First-principles data

Within r2SCAN, Zr2Be2Cl (#194) is found to have a total magnetic moment per atom of 0.0 Bohr magnetons per atom.
Al4AsP3 (P63mc) was studied in r2SCAN+rVV10, where its theoretical band-gap energy equals 2.1 eV.
Lu7AgGe4O20 (#1) was studied in r2SCAN, where its compression modulus equals 86 GPa.
Within r2SCAN+rVV10, a (310)-oriented surface of BaIr4Sb12 (#204) is found to have a work function φ of 4.4 eV.
Pb2IrO6 (#136) was studied in r2SCAN, where its formation energy from the elements equals -0.9 eV/atom.
NaCr4Rh(CO)20(C2HNF2)3(CN)F2 (#1) was studied in r2SCAN+rVV10, where its total magnetic moment per atom equals 0.0 Bohr magnetons per atom.
Nb16Al7C8P (#187) was studied in r2SCAN, where its ρ equals 6.49 g/cm3, its formation energy with respect to competing phases equals 53 meV atom⁻¹, its atomization energy per atom equals 6.60 eV/atom and its density of states at the Fermi level equals 0.39 per eV per atom.
A (102)-oriented surface of ordered AgGa0.75Al0.25Te2 (#81) was studied in r2SCAN+rVV10, where its E_surf equals 0.5 J/m².
Mg12C15H16Cl24 (#143) was studied in HSE06, where its theoretical band-gap energy equals 2.8 eV.
The H_i defect in YCu2ScTeSe3 (#6) was studied in r2SCAN, against HSE06's band edges, where its donor level below the CBM equals 0.63 eV, its depth of the defect's deepest level from the nearer band edge equals 0.49 eV, its acceptor level above the VBM equals 0.49 eV and its ΔE_form(H_i, q = +1) at the VBM equals 1.28 eV.
Within GW (G0W0@r2SCAN), Cs4MgCd5Te2S6 (P21) (start: r²SCAN) is found to have a theoretical band-gap energy of 3.6 eV.
Within r2SCAN, Ni3O4 (#65) is found to have a maximum on-site magnetic moment of 1.58 Bohr magnetons, a μ_0M_s of 0.00 T and an energy change from FM to the most stable non-FM ordering of -171 meV per magnetic atom.
CsTa7Mo6N18 (P-62m) was studied in r2SCAN+rVV10, where its formation energy from the elements equals -0.9 eV/atom.
Within r2SCAN, a (001)-oriented surface of ZrIr2Zn (#63) is found to have a work function φ of 4.7 eV.
KPb12MoS14 (#148) was studied in r2SCAN+rVV10, where its ρ equals 7.05 g/cm3, its formation energy with respect to competing phases equals 43 meV atom⁻¹ and its atomization energy per atom equals 3.79 eV/atom.
Within r2SCAN, PtSnGe (#64) is found to have an atomic volume of 20 Å³/atom.
NaAgAl2O4 (#164) was studied in r2SCAN+rVV10, where its formation energy from the elements equals -2.5 eV/atom.
Within r2SCAN, Ca3Pt (#194) is found to have an atomic volume of 28 Å³/atom.
FeB-type titanium monosilicide was studied in r2SCAN, where its mean formation energy of a set of vacancies equals 2.34 eV.
Within B3LYP, Cu15CdZnB15S32 (#1) is found to have an atomic volume of 15 Å³/atom.
Bi2Ti5Sn17O48 (#5) was studied in r2SCANh, where its theoretical band-gap energy equals 1.7 eV.
Within HSE06, SbB3N3Br3 (Pmn21) is found to have a theoretical minimum direct band gap of 3.32 eV and a theoretical band gap including spin-orbit coupling of 3.14 eV.
Within r2SCAN, TaWCoPb (#129) (remark: the magnetic order is undecided) is found to have a total magnetic moment per atom of 0.0 Bohr magnetons per atom.
A (001)-oriented surface of Pd5Hg2Sn (#123) (slab: large) was studied in r2SCAN, where its adsorption energy E_ads of H at the r2SCAN level equals -0.45 eV, its adsorption energy E_ads of S at the r2SCAN level equals -0.82 eV and its hydrogen adsorption energy minus sulfur adsorption energy with the r2SCAN meta-GGA functional equals 0.37 eV.
Within r2SCANh, Li6Cu4Be5Sn4SiS20 (#82) is found to have a theoretical band-gap energy of 2.7 eV.
Within HSE06, Cs3Li2CuTe3 (#67) is found to have a theoretical minimum direct band gap of 2.99 eV and a theoretical band gap including spin-orbit coupling of 2.66 eV.
Within HSE06, TlSe-type thallium indium selenide is found to have a theoretical band-gap energy of 1.1 eV. As measured, it has a band gap of 1.18 eV (300 K, optical absorption edge).
Within r2SCAN, La3Ge5 (P-62m) is found to have a smallest principal plasma frequency of 2.59 eV, a ħω_p (largest principal component) of 3.04 eV, a ħω_p,a of 2.59 eV, an ωp,b of 2.59 eV, an ωp,c of 3.04 eV and a r.m.s. velocity on the Fermi surface of 4.07 10⁵ m/s.
Ba2Ti2Si3O12 (#198) was studied in r2SCAN, where its atomic volume equals 13 Å³/atom.
TlCa4Ti2Ta3O16 (#14) was studied in r2SCAN, where its ρ equals 6.24 g/cm3, its formation energy with respect to competing phases equals 17 meV atom⁻¹ and its atomization energy per atom equals 6.62 eV/atom.
Within r2SCAN, a (01-12)-oriented surface of Pd8InB (#148) is found to have a work function φ of 4.5 eV.
Ga3CrO6 (#115) was studied in r2SCAN+U, where its theoretical minimum direct band gap equals 2.75 eV.